DFT results

MnHfN2 in P3m1 was studied in DFT (PBEsol), where its lowest zone-center optical phonon frequency (negative if imaginary) equals 182.8 cm-1.
Within PET-OMat-S+D3(BJ) (machine-learned potential), ordered In0.6Ga0.4P0.6Sb0.4 in R3m (+1% uniaxial strain along [1-100]) is found to have an average volume per atom of 26.8 Å³ per atom.
SiGe in Imm2 (-0.8% biaxial strain in the (001) plane) was studied in GFN1-xTB (tight binding), where its lowest zone-center optical phonon frequency (negative if imaginary) equals 80.46 cm-1.
Na2MnSnI6 in R3 was studied in PET-OMat-S (machine-learned potential), where its lowest zone-center optical phonon frequency (negative if imaginary) equals 35.39 cm-1.
Within DFT (PBEsol), HfRuCoGa in F-43m is found to have a theoretical band-gap energy of 0.00 eV.
Within WC, Mg7HgO8 in Cmmm is found to have an electron effective mass of 0.31 m₀.
Within HSE12s, NaGaTe2 in P-4m2 is found to have a theoretical lowest direct bandgap of 1.228 eV.
Ti6ZnSb2 in P-62m was studied in DFT (PBEsol), where its elastic stiffness coefficient c33 equals 164.3 GPa, its elastic stiffness coefficient c44 equals 75.53 GPa, its VRH Poisson's ratio equals 0.282, its vL (polycrystal) equals 5.788 km/s, its transverse elastic wave velocity in the polycrystal equals 3.189 km/s and its elastic Debye temperature θD equals 407.8 K.
Mg5OTe4 in I-4m2 was studied in r2SCAN meta-GGA, where its average volume per atom equals 27.1 Å³ per atom.
Within MACE-MPA-0 (machine-learned potential), SnHfO3 in R3m (started as R3c) is found to have an E − E(R3m) of 0.00 meV per atom.
Within HSE06 hybrid DFT, HgCd3S2Se2 in R3m is found to have a theoretical lowest direct bandgap of 0.965 eV.
CsLiOsO4 in I-4 was studied in r2SCAN meta-GGA (remark: doubtful: two programs disagree under PBEsol), where its theoretical band-gap energy equals 1.13 eV.
TlInMo2O8 in P-3m1 was studied in DFT (PBEsol), where its lowest zone-center optical phonon frequency (negative if imaginary) equals 18.84 cm-1, its orientationally averaged electronic relative permittivity εr,∞ equals 3.450, its orientationally averaged refractive index in the long-wavelength limit equals 1.857 and its ne − no equals -0.081.
MgBi2Te4 in R-3m (+1.2% shear strain between [0001] and [1-100]) was studied in SevenNet-l3i5+D3(BJ) (machine-learned potential), where its lowest zone-center optical phonon frequency (negative if imaginary) equals 31.20 cm-1.
ordered BaAs1.25P1.75 in P1 was studied in rev-vdW-DF2, where its average volume per atom equals 27.3 Å³ per atom.
ordered Cd0.5Zn0.5PbAs2 in I-4 was studied in MS0 (remark: doubtful: it includes the strain energy of another functional's geometry), where its E_form equals -0.02 eV/atom.
Measurements on unstrained CaSb2O6 (P-31m) find a volume of 13.27 Å³/atom (294 K, diffraction). Within PET-OMat-S+D3(BJ) (machine-learned potential), rosiaite-type calcium metaantimonate (-3% biaxial strain in the (0001) plane) is found to have an average volume per atom of 13.1 Å³ per atom.
Within r2SCAN meta-GGA, ordered In0.5Ga0.5P0.5As0.5 in R3m (-4.5% biaxial strain in the (0001) plane) is found to have an average volume per atom of 22.7 Å³ per atom.
Within WC, Ba2CdBiAs in Cmc21 is found to have an E_form of -0.87 eV/atom.
Within PET-OMat-S (machine-learned potential), Cu2HgZrSe2Te2 in Fmm2 (-1% biaxial strain in the (100) plane) is found to have a lowest zone-center optical phonon frequency (negative if imaginary) of 29.66 cm-1.
Ra2YSbO6 in Fm-3m was studied in BEEF-vdW, where its Voigt–Reuss–Hill shear modulus equals 78.50 GPa, its E_Hill equals 194.3 GPa, its VRH Poisson's ratio equals 0.238, its vL (polycrystal) equals 5.374 km/s and its transverse elastic wave velocity in the polycrystal equals 3.152 km/s.
NbAl2 in Cmmm was studied in HSE06 hybrid DFT, where its theoretical band-gap energy equals 0.00 eV.
Within r2SCAN meta-GGA, La2Mn2O3S2 in I4/mmm is found to have a lowest zone-center optical phonon frequency (negative if imaginary) of 47.16 cm-1.
Sc3Pt2In in P4/mmm was studied in r2SCAN meta-GGA, where its a equals 3.325 Å, its c-axis lattice parameter equals 10.51 Å, its crystal density equals 9.143 g/cc and its mean nearest-neighbour (NN) spacing equals 2.873 Å.
Within MACE-MPA-0 (machine-learned potential), ZnPbF6 in R-3 (+3% uniaxial strain along [1-100]) is found to have a strain energy of 2.113 meV per atom and a stress along the uniaxial loading direction (positive for tension) of 1.455 GPa.
NiCu4 in I4/m was studied in PET-OMat-S (machine-learned potential), where its lowest zone-center optical phonon frequency (negative if imaginary) equals 162.3 cm-1.
Sn4S7O in P1 was studied in DFT (PBEsol), where its static k value equals 11.1.
Experimentally, Sn6SiO8 (P63mc) at ambient pressure has a volume of 18.77 Å³/atom (diffraction). Within DFT (PBEsol), Sn6SiO8 in F-43m (at 7.5 GPa) is found to have an average volume per atom of 16.0 Å³ per atom.
Within DFT (PBEsol), Sr3Ca3GeS8 in R-3m is found to have an average volume per atom of 25.1 Å³ per atom.
As measured, Fe3Pt (Pm-3m) has a saturation moment per atom of 2.2 μB (Cu3Au (L1_2) type, ordered, extrapolated to 0 K, magnetization). Within DFT-LDA, L12 Fe3Pt in Pm-3m is found to have a magnetic moment of 2.03 μB per atom.
Within DFT (PBEsol), NbIr2Ga in I4/mmm is found to have a lowest zone-center optical phonon frequency (negative if imaginary) of 118.0 cm-1.
KI2 in C2/m was studied in RS-DDH, where its theoretical band-gap energy equals 3.29 eV.